Calculated properties

formula & symmetry & case & observed & functional & remark & result \\
\hline
WC/HfO₂(1.4 nm)/SiO₂(0.4 nm) MOS structure whose oxygen plane contains 3 N & - & - & - & our DFT code (r2SCAN) & - & threshold voltage V_th 0.0413 V; channel charge density 15.4 10¹²/cm²; effective work function 4.23 eV \\
MgSnO3 & R3c & (11-20) surface, against: InP & - & HSE06, with the vacuum from r2SCAN+rVV10 & - & HSE06 ionisation potential (IP) 9.06 eV; electron affinity χ calculated with HSE06 4.85 eV \\
trigonal Mg₂BaSb₂ & P3̄m1 & - & - & HSE & - & magnetic moment 0.00 μ_B/atom \\
GaAs containing 10^17 Zn atoms/cm³, grown at 650 °C and anion richness 0.3 (0 = anion-poor, 1 = anion-rich) & - & - & - & VASP (PBEsol with hybrid band edges) & an upper limit & log10 of the compensating charge concentration in cm⁻³ 12 \\
Rh on 1-plane AlP on GaP(110) & - & - & - & GGA-PBEsol & - & log₁₀ of the areal density of midgap states 13.94 per eV and cm²; interfacial separation energy 2.05 J m-2 \\
rhombohedral ThAl₂CaO₆ & R32 & - & - & r²SCAN & - & magnetic moment 0.00 μ_B/atom \\
cubic TcTi & Pm3̄m & - & volume 15.04 Å³/atom (diffraction) & GGA-PBE & - & volume per atom 15.0 Å³/atom \\
orthorhombic Al₂Ba₃Si₂(001) & Immm & - & - & RPBE & - & ΔE_H (RPBE) 0.03 eV \\
hexagonal NbSeS & P6₃/mmc & - & - & GGA-PBE & - & magnetic moment 0.00 μ_B/atom \\
tetragonal thorium nitride iodide & P4/nmm & - & - & r2SCAN+rVV10 & - & theoretical density 7.92 g cm⁻³; decomposition energy ΔE_d (compound minus competing phases) -370 meV per atom; crystal binding energy relative to isolated atoms 6.26 eV atom⁻¹ \\
Si: the Si(001) surface with 1 B, 1 Ge and 1 Si added, structure dc6baf & - & - & - & our DFT code (PBEsol) & - & E_rel (start = 0) -1.09 eV \\
orthorhombic Cu₃Rb₃Se₂S & Cmcm & without spin polarization & - & r2SCAN+rVV10 & - & computed minimum direct band gap 1.78 eV \\
cubic AgPdBa₂(211) & Fm3̄m & - & - & r2SCAN+rVV10 & - & E_vac − E_F 2.33 eV \\
rhodium with successive overlayers of Co₃, Rh₁ and Ag₁ (strain −0.5%) & - & - & - & GGA-PBEsol & - & strain energy E_strain of the magnet/cap stack 1.77 J m-2 \\
rhombohedral MoTeO₆ & R3̄ & - & - & r2SCAN+U & - & magnetic moment 0.00 μ_B/atom \\
Cr3Si-type AlMo₃ & - & - & - & r²SCAN & - & ΔE_f -0.26 eV atom⁻¹ \\
+0.5%-strained GaAs with Ge doping of 1×10¹⁵ cm⁻³ & - & - & - & VASP (r2SCAN) & the next with an even envelope & energy difference between the ground state and the next level 19.9 meV \\
ThTe3 & Cmcm & - & - & rev-vdW-DF2 & - & volume per atom 31.7 Å³/atom \\
pyrite-type nickel diarsenide & - & - & density 7.24 g/cm³ (pyrite, 298 K) & r²SCAN & - & theoretical density 7.29 g cm⁻³; decomposition energy ΔE_d (compound minus competing phases) 18 meV per atom; crystal binding energy relative to isolated atoms 3.73 eV atom⁻¹; density of states at the Fermi level 0.22 per eV per atom \\
orthorhombic PtRuHo₂(010) & Immm & - & - & RPBE & - & DFT-RPBE adsorption energy E_ad of molecularly adsorbed N₂ -0.99 eV \\
orthorhombic MoHfGe(001) & Pnma & - & - & r²SCAN & - & E_vac − E_F 4.35 eV \\
Si with 8.5×10¹⁴ cm⁻³ P & - & - & - & VASP (PBEsol) & - & BE 36.6 meV; √⟨r²⟩ 3.11 nm; freeze-out temperature T_f 59.3 K \\
high-k/metal gate stack of ZrN, 1.8 nm HfO₂ and 0.7 nm interfacial SiO₂ with 1 Al at the cap plane, 3 atom(s) missing from the O plane and 4 missing from the contact plane & - & - & - & our DFT code (LDA) & - & threshold voltage V_th 0.289 V; log₁₀ J_g -3.84 A/cm²; channel charge density 6.20 10¹²/cm²; effective work function 4.49 eV; interfacial separation energy 9.60 J m-2 \\
tetragonal CoFeYSi₂ & I4̄m2 & - & - & r²SCAN & - & maximum local moment m_max 0.80 μ_B; magnetization 0.04 T; abs(P(E_F)) 11 % \\
tetragonal copper tungsten sulfide & P4̄2m & - & Cu2WS4 (I-42m): optical gap 2.1 eV (roughly, at an unstated temperature, by diffuse reflectance, on a powder) & HSE06+D3 & - & computed band gap E_g 2.10 eV \\
tetragonal ScSb₂O₄Cl & P4/mmm & - & - & r²SCAN & - & volume per atom 14.7 Å³/atom \\
AlSb containing 10^18.5 Si atoms/cm³, grown at 900 °C and anion richness 0.2 (0 = anion-poor, 1 = anion-rich) & - & - & - & VASP (PBEsol) & - & log₁₀ of the free-hole density n_h in cm⁻³ 18.50; solid solubility as log10(atoms/cm³) 19.84; dopant supersaturation -0.443 eV \\
hexagonal PdBaAs & P6₃/mmc & - & - & r²SCAN & - & ΔE_f -1.07 eV atom⁻¹ \\
tetragonal Sr₂O₃ & P4/mmm & - & - & r2SCAN+rVV10 & - & magnetic moment 0.00 μ_B/atom \\
Pd5SbP & P4/mmm & (112) surface & - & RPBE & - & ΔE_C (RPBE) 3.50 eV; CH₃ adsorption energy using the revised PBE functional of Hammer, Hansen and Nørskov 1.10 eV; E_ads(C) − E_ads(CH₃) (RPBE) 2.40 eV \\
AlN: AlN with 1 Ge added, and 1 Al and 2 N removed, in charge state −1, structure 0c6dc0 & - & - & - & r²SCAN & - & E_rel (start = 0) -1.67 eV \\
tetragonal AuIr₅Hf₂(112) & P4/mmm & - & - & r²SCAN & - & E_vac − E_F 4.95 eV \\